Mn5Si3-type Zr5Si3 (space group P6_3/mcm, no. 193), Sn dopant on a Si site, substituted fraction x = 1/12
functional: GGA-PBEsol
ΔE_sub: 0.95 eV

θ-aluminum(III) oxide (space group C2/m, no. 12), Re dopant on an Al site (4-fold site), substituted fraction x = 1/12
functional: HSE
length of lattice vector a: 11.42 Å
lattice parameter b: 2.902 Å
c: 5.898 Å
relative change in volume per atom: 0.670 %

Ti2RuAl3 (space group P63/mmc), (10-10) surface, 4.4 Å film
functional: vdW-DF3-opt2
remark: doubtful: it includes the strain energy of another functional's geometry
surface formation energy: 1.76 J m⁻²

Mg3Sc4Al (space group P4/mmm), (110) surface, 12.3 Å film
functional: DFT-LDA
remark: doubtful: it includes the strain energy of another functional's geometry
surface formation energy: 1.39 J m⁻²

FeAs, (001) film, about 9 Å thick
functional: r²SCAN
remark: not the ground state
computed VBM–CBM gap: 0.00 eV

Hf4GaC2Se (space group P-6m2), neutral Hf vacancy (site 1 of 2), 32-atom cell, from the pure elements
functional: HSE
remark: doubtful: it includes the strain energy of another functional's geometry
formation energy E_f: 4.26 eV

Cr2ZnGeO6 (space group R3, no. 146), Sn dopant on a Ge site, substituted fraction x = 1/4
functional: vdW-DF2
net magnetic moment of the simulation cell (spin only): 24 Bohr magnetons
largest atomic spin magnetic moment: 2.807 Bohr magnetons

hexagonal gallium monosulfide, Mn dopant on a Ga site, substituted fraction x = 1/16
functional: HSE
remark: doubtful: it includes the strain energy of another functional's geometry
ΔE_sub: 0.78 eV

spinel GeCu2O4, Cl dopant on an O site, substituted fraction x = 1/16
functional: SevenNet-0 (machine-learned potential)
remark: doubtful: it relaxed to a cell whose proportions differ from the given one's by over 8%
ΔE_sub: 1.23 eV

Pt3Fe (space group P6_3/mmc, no. 194)
functional: HSE
remark: doubtful: it includes the strain energy of another functional's geometry
E_f: -0.42 eV atom⁻¹
experimental value: Pt3Fe (Pm-3m): formation enthalpy -0.214 eV per atom (give or take 0.024)

In2ZnTi (space group P4/mmm, no. 123), Cu dopant on a Zn site, substituted fraction x = 1/8
functional: DFT-LDA
density of states within about 0.4 eV of the Fermi energy: 0.411 states/eV per atom

La5In3 (space group C2/c), neutral La-on-In antisite (next to 2 In and 8 La), 32-atom cell, La-rich
functional: HSE
remark: doubtful: it includes the strain energy of another functional's geometry
formation energy E_f: -0.02 eV

Ni3Fr2S4 (space group Fmmm, no. 69), (1 1 0) surface, 10.1 Å thick
functional: HSE
largest atomic spin magnetic moment: 0.811 Bohr magnetons

RbInBiH (space group R3m), neutral H vacancy, 32-atom cell, from the pure elements
functional: r2SCAN+D3(BJ)
formation energy E_f: 0.55 eV

tetragonal hafnium(IV) oxide, (1 0 1) surface, 5.8 Å thick
functional: r²SCAN
E_vac − E_VBM: 6.89 eV

Cd5Hg2ZnS8 (space group P1)
functional: HISS
computed largest energy gap near the Fermi level: 2.201 eV
computed energy gap between occupied and unoccupied states: 2.201 eV

Ga4Pd3Y (space group P4/mmm, no. 123), Zn dopant on a Ga site, substituted fraction x = 1/16
functional: r²SCAN
length of lattice vector a: 4.101 Å
c: 8.584 Å
mean dopant-site bond length (CN = 4): 2.559 Å
relative change in volume per atom: -0.069 %

YNi6Ge6 (space group P-31m), neutral Ge vacancy (site 1 of 3), 39-atom cell
functional: GGA-PBEsol
density of states within about 0.4 eV of the Fermi energy: 0.591 states/eV per atom

Ni2Fe2Mn (space group P4/mmm, no. 123)
functional: MEAM (force field)
remark: doubtful: it relaxed to a cell whose proportions differ from the given one's by over 8%
bulk modulus B: 168 GPa

Zn3CdMgTe5 (space group R3m, no. 160), (11-20) surface, 4.4 Å thick
functional: AM05
E_vac − E_VBM: 5.52 eV

Sc2Pd2Ag (space group P4/mbm), Zn substituting for Pd, 1 in 12
functional: rMS-RPBEl
density of states within about 0.4 eV of the Fermi energy: 0.654 states/eV per atom

ordered GaTe0.375Se0.625, As dopant on a Se site (site 1 of 5) in a sheet, 6.67% As doping
functional: r²SCAN
remark: doubtful
electron affinity (EA): 5.36 eV

Sr3SiO (space group Pnma), (001) surface, 10.6 Å film
functional: HSE
electron affinity (EA): 1.53 eV

MoRh6Sn (space group P4/mmm), Bi substituting for Sn, 1 in 4
functional: HSE
remark: doubtful: it includes the strain energy of another functional's geometry
ΔE_sub: 1.19 eV

ordered Si0.5Ge0.5 (space group Fmmm, no. 69)
functional: GGA-PBEsol
V/N: 22.5 Å^3/atom

Mg2GeO4 (space group Cmc21)
functional: TPSS
remark: doubtful: it includes the strain energy of another functional's geometry
E_f: -2.32 eV atom⁻¹

ordered Ga0.25Al0.75N (space group P-4m2, no. 115), neutral N vacancy (next to 2 Al and 2 Ga), periodic cell with 32 atoms
functional: GGA-PBEsol
remark: doubtful
net magnetic moment of the simulation cell (spin only): 0.250 Bohr magnetons
largest atomic spin magnetic moment: 0.011 Bohr magnetons

BiInRbCsI6 (space group F-43m, no. 216)
functional: GGA-PBEsol
E_f: -1.07 eV atom⁻¹

AlAg3 (space group C2/c, no. 15), (0 0 1) surface, 4.7 Å thick
functional: HSEsol
remark: doubtful: it includes the strain energy of another functional's geometry
surface formation energy: 0.99 J m⁻²

Ga2Ta5C3 (space group R-3m, no. 166), Si dopant on a Ga site, substituted fraction x = 1/8
functional: DFT-LDA
remark: doubtful: it includes the strain energy of another functional's geometry
ΔE_sub: 0.02 eV

Hf6YLa7 (space group Amm2, no. 38)
functional: r2SCAN+SOC
remark: doubtful: it includes the strain energy of another functional's geometry
enthalpy of mixing ΔH_mix from the I4/mmm end members Y4Hf3 and La4Hf3: -0.897 meV/atom

Cu2Co (space group P2/m, no. 10), (0 0 1) surface, 6.2 Å thick
functional: HSE
remark: doubtful: the run may have ended in a false, metastable or unconverged electronic or spin state
net spin moment: 0.71 μ_B/atom